Computed values

PET-OMat-S (machine-learned potential) gives CoCu in #74 a volume of 11.3 Å³/atom.
DFT-LDA predicts that LaAlNb2O8 in #5 has a volume of 12.4 Å³/atom.
rev-vdW-DF2 gives Si6C5Ge in #156 (at 3 GPa) a volume of 12.0 Å³/atom.
PET-OMat-S (machine-learned potential) predicts that cubic mercury telluride in #216 (at 4 GPa) has a volume of 33.7 Å³/atom. Measurements on HgTe (F-43m) at ambient pressure find a volume of 33.50 Å³/atom (diffraction).
PET-OMat-S (machine-learned potential) predicts that PdNi3Si4 in #6 (-1% biaxial strain in the (100) plane) has a volume of 12.7 Å³/atom.
GGA-PBE predicts that GeCO4 in #5 (at 7.5 GPa) has a volume of 11.9 Å³/atom.
PET-OMAD-S (machine-learned potential) predicts that PbGe9 in #44 (-1.5% uniaxial strain along [100]) has a volume of 24.2 Å³/atom.
r²SCAN predicts that ScTaO4 in Pc (+2% biaxial strain in the (010) plane) has a volume of 11.2 Å³/atom.
GGA-PBE predicts that LaY4N5 in R-3m has a volume of 15.5 Å³/atom.
AM05 gives Cd4SeTe3 in Cm a volume of 32.7 Å³/atom.
GGA-PBEsol predicts that TaNbN2 in Pmma has a volume of 10.4 Å³/atom.
GGA-PBE gives hexagonal molybdenum phosphide (-1% biaxial strain in the (10-10) plane) a volume of 14.4 Å³/atom. When unstrained MoP (P-6m2) is measured, the volume is 14.35 Å³/atom (diffraction).
GGA-PBE gives Ge2ZrSnO6 in #123 a volume of 13.7 Å³/atom.
GGA-PBEsol gives B2 AgLa a volume of 26.4 Å³/atom. As measured, AgLa (Pm-3m) has a volume of 26.58 Å³/atom (diffraction).
PET-OMat-S (machine-learned potential) gives cubic lanthanum ferrite in #221 (at 2 GPa) a volume of 12.2 Å³/atom. In experiments on LaFeO3 (Pnma) at ambient pressure, the volume is 12.10 Å³/atom (50 K, diffraction).
PBE+U predicts that cubic strontium titanate in #221 (+0.8% biaxial strain in the (001) plane) has a volume of 12.6 Å³/atom. Measurements on unstrained SrTiO3 (Pm-3m) find a volume of 11.91 Å³/atom (diffraction).